{"formula": "orthorhombic indium(I) chloride", "sg": "Cmcm", "xc": "HSE", "volume per atom [Å³ per atom]": 31, "expt.": "InCl (P213): volume 29.56 Å³/atom (diffraction)"}
{"formula": "monoclinic AlGaIn2P3Sb", "sg": "Cm", "xc": "OFR2", "formation energy per atom [eV/atom]": -0.3}
{"formula": "orthorhombic Pt2Mo", "sg": "Immm", "case": "biaxially strained by +1.6% in the (100) plane", "xc": "r²SCAN", "unit-cell parameter a [Å]": 2.730, "b lattice parameter [Å]": 4.018, "c-axis length [Å]": 8.438, "crystallographic density Dx [g/cm3]": 17.44, "mean nearest-neighbour distance [Å]": 2.730, "shortest bond length from Mo to its first coordination sphere [Å]": 2.730, "expt.": "Pt2Mo (Immm): a = 2.748, b = 3.915, c = 8.238 Å (diffraction, on the paper's own axes)"}
{"formula": "tetragonal Na4Cs4Po3Te", "sg": "I4mm", "xc": "GGA-PBEsol", "formation energy per atom [eV/atom]": -0.9}